{"formula": "InGaS2", "case": "sheet", "xc": "PET-OMat-S (machine-learned potential)", "remark": "without LO-TO splitting", "top zone-centre optical mode [cm⁻¹]": 306}
{"formula": "HP3-SiS2", "case": "-0.75% (001) biaxial strain", "measured": "unstrained SiS2 (bulk chain structure of edge-sharing tetrahedra, Ibam): highest zone-centre phonon 630 cm⁻¹ (Raman)", "xc": "PBE+D3(BJ)", "remark": "without LO-TO splitting", "top zone-centre optical mode [cm⁻¹]": 549}
{"formula": "tetragonal TlAlAs2", "sg": "#123", "case": "1.5 GPa", "xc": "DFT (PBEsol)", "remark": "without LO-TO splitting", "top zone-centre optical mode [cm⁻¹]": 227}
{"formula": "fluorite CdF2", "sg": "#225", "case": "uniaxial strain ∥ [110]: -1.5%", "measured": "unstrained CdF2 (Fm-3m): highest zone-centre phonon 315 cm⁻¹ (300 K, Raman scattering)", "xc": "DFT (PBEsol)", "remark": "without LO-TO splitting", "top zone-centre optical mode [cm⁻¹]": 308}
{"formula": "Li3Cd", "sg": "Fm-3m", "xc": "PET-OMat-S (machine-learned potential)", "remark": "without LO-TO splitting", "top zone-centre optical mode [cm⁻¹]": 346}
{"formula": "hexagonal SiC", "sg": "#187", "case": "uniaxial strain ∥ [1-100]: +2%", "measured": "unstrained SiC (3-layer polytype, F-43m): highest zone-centre phonon 795 cm⁻¹ (Raman)", "xc": "GFN1-xTB (tight binding)", "remark": "without LO-TO splitting", "top zone-centre optical mode [cm⁻¹]": 861}
{"formula": "tetragonal Cu2ZnHfS4", "sg": "#82", "xc": "DFT (PBEsol)", "remark": "without LO-TO splitting", "top zone-centre optical mode [cm⁻¹]": 372}
{"formula": "tetragonal Cd2Zn", "sg": "#139", "xc": "PET-OMAD-S (machine-learned potential)", "remark": "without LO-TO splitting", "top zone-centre optical mode [cm⁻¹]": 129}
{"formula": "monoclinic TiCo4Ni3Si4", "sg": "#6", "xc": "PET-OMat-S (machine-learned potential)", "remark": "without LO-TO splitting", "top zone-centre optical mode [cm⁻¹]": 458}
{"formula": "trigonal W2Mo", "sg": "#164", "xc": "DFT (PBEsol)", "remark": "without LO-TO splitting", "top zone-centre optical mode [cm⁻¹]": 231}
{"formula": "WC-type NbN", "sg": "#187", "case": "-0.75% (11-20) biaxial strain", "xc": "DFT (PBE)", "remark": "without LO-TO splitting", "top zone-centre optical mode [cm⁻¹]": 538}
{"formula": "ZnCr2O4", "sg": "Fd-3m", "case": "+1.2% biaxial strain in the (001) plane", "measured": "unstrained ZnCr2O4 (cubic spinel, Fd-3m): highest zone-centre phonon 688 cm⁻¹ (single crystal, 300 K, Raman scattering)", "xc": "rigid-ion Morse (force field)", "remark": "not the ground state; without LO-TO splitting", "top zone-centre optical mode [cm⁻¹]": 833}
{"formula": "BN", "sg": "P-6m2", "measured": "BN (hexagonal layered (h-BN), P63/mmc): highest zone-centre phonon 1365 cm⁻¹ (powder, Raman spectroscopy)", "xc": "r2SCAN+rVV10", "remark": "without LO-TO splitting", "top zone-centre optical mode [cm⁻¹]": 1367}
{"formula": "rhombohedral MgSnN2", "sg": "#160", "case": "+3% (11-20) biaxial strain", "xc": "DFT (PBEsol)", "remark": "without LO-TO splitting", "top zone-centre optical mode [cm⁻¹]": 638}
{"formula": "NbSe2", "case": "two-dimensional structure, isotropic in-plane strain of +0.75%", "xc": "DFT (PBE)", "remark": "without LO-TO splitting", "top zone-centre optical mode [cm⁻¹]": 280}
{"formula": "CdCr2S4 thiospinel", "case": "+2.25% (001) biaxial strain", "measured": "unstrained CdCr2S4 (cubic spinel, Fd-3m): highest zone-centre phonon 396 cm⁻¹ (single crystal, Raman scattering)", "xc": "PET-OMat-S (machine-learned potential)", "remark": "without LO-TO splitting", "top zone-centre optical mode [cm⁻¹]": 360}
{"formula": "cubic La2TiGaS6", "sg": "#225", "xc": "SevenNet-l3i5 (machine-learned potential)", "remark": "without LO-TO splitting", "top zone-centre optical mode [cm⁻¹]": 423}
{"formula": "rhombohedral Sb3AsSe3", "sg": "#160", "xc": "DFT (r2SCAN)", "remark": "without LO-TO splitting", "top zone-centre optical mode [cm⁻¹]": 239}
{"formula": "wurtzite AlSb", "case": "shear strain of +1.5% between the [1-100] and [0001] directions", "measured": "unstrained AlSb (F-43m): highest zone-centre phonon 319 cm⁻¹ (infrared reststrahlen reflectivity)", "xc": "DFT (PBEsol)", "remark": "without LO-TO splitting", "top zone-centre optical mode [cm⁻¹]": 319}
{"formula": "cubic PtSb2", "sg": "#205", "case": "constrained to the PtBi2 lattice", "measured": "unstrained PtSb2 (Pa-3): highest zone-centre phonon 202 cm⁻¹ (single crystal, 295 K, far-infrared reflectivity)", "xc": "PET-MAD-S 1.6 (machine-learned potential)", "remark": "without LO-TO splitting", "top zone-centre optical mode [cm⁻¹]": 179}
{"formula": "monoclinic ScBN2", "sg": "#8", "xc": "PET-OMAD-S (machine-learned potential)", "remark": "without LO-TO splitting", "top zone-centre optical mode [cm⁻¹]": 1720}
{"formula": "tetragonal WCrO6", "sg": "#123", "xc": "DFT (PBE)", "remark": "without LO-TO splitting", "top zone-centre optical mode [cm⁻¹]": 836}
{"formula": "tetragonal FeNi2", "sg": "#139", "xc": "EAM (force field)", "remark": "without LO-TO splitting", "top zone-centre optical mode [cm⁻¹]": 262}
{"formula": "hexagonal LaBr3", "case": "-2.4% (0001) biaxial strain", "xc": "DFT (PBEsol)", "remark": "without LO-TO splitting", "top zone-centre optical mode [cm⁻¹]": 162}